First-principles data

* (111)-oriented fcc Rh surface, t_film = 6.6 Å: PBE WF 5.07 eV [measured: work function = 5.46 eV (single crystal, (111) face, recommended value from a review of measurements)]
* (110)-oriented Pt2GeSi surface in #26, t_film = 9.3 Å: revPBE WF 4.66 eV
* Au-In compound AuIn2, film with its surfaces parallel to the (111) planes, ~11 Å thick, outermost In replaced by Al: PBEsol WF 4.35 eV
* PdNiSi2 in Pmc21, (010) surface, 17.5 Å film: PBEsol WF 4.38 eV
* Rh-Pt compound RhPt in #166, (11-20) surface plane, t_film = 6.8 Å: PBEsol WF 5.01 eV
* TlGaSeTe in #160, two-dimensional crystal, layer count 1: PBE+D3(BJ) WF 4.53 eV
* (010)-oriented AlBP2 surface in #8, t_film = 5.0 Å: r2SCAN WF 5.06 eV
* InGaTe2 (indium gallium telluride) in #166, (11-20) surface plane, t_film = 6.3 Å: PW91 WF 4.29 eV